Calculated properties

DFT-LDA predicts that bismuth selenide (Bi2Se3) (Pnma, orthorhombic) has a volume of 26.4 Å³ per atom. In experiments on it, the volume is 28.11 Å³/atom (diffraction).
DFT (PBEsol) predicts that the (010) face of C54 titanium disilicide (10.2 Å film) has a density of states within about 0.2 eV of the Fermi level of 0.525 states/eV per atom.
DFT (r2SCAN) gives the (100) surface of CsAuO (Cmcm) (5.8 Å film) an electron affinity of 0.86 eV.
PBE+D3(BJ) predicts that a two-dimensional structure of FeNbSe4 (Cm, monoclinic) (5 layers) (remark: doubtful) has a work function of 4.74 eV.
DFT (PBEsol) predicts that Ir7Pt (Cmmm) has a density of states within about 0.4 eV of the Fermi level of 1.022 states/eV per atom.
HSE06@PBE gives S6SeSn4Te (Cm, monoclinic) a calculated band gap of 0.78 eV.
DFT (PBE) gives Al3As6Ga2In (P1, triclinic) a lattice constant a of 4.112 Å, a lattice constant b of 7.117 Å and a lattice constant c of 10.87 Å.
PBE+D3(BJ) predicts that a two-dimensional structure of MoTe4W (C2/m, monoclinic) (2 layers) (remark: doubtful) has a hole mass (harmonic mean over directions) of 4.978 m_e.
HSE06@PBE predicts that Pb2SeTe (P-1, triclinic) has a calculated smallest direct gap of 0.905 eV. Experimentally, PbSe0.5Te0.5 (alloy, Fm-3m) has a band gap of 0.3 eV (300 K, optical gap).
PET-OMat-S (machine-learned potential) predicts that Cu2Ge2Y (I4/mmm, tetragonal) has a volume of 17.0 Å³ per atom.
r2SCAN+rVV10 predicts that Ge4S2SeTe (Pm, monoclinic) has a calculated widest gap near the Fermi level of 0.932 eV and a calculated gap between filled and empty levels of 0.932 eV.
SevenNet-l3i5 (machine-learned potential) gives the neutral F_i defect in GeHf2O8Si (I-4, tetragonal) (24-atom cell, from the pure elements) a defect formation energy of 1.24 eV.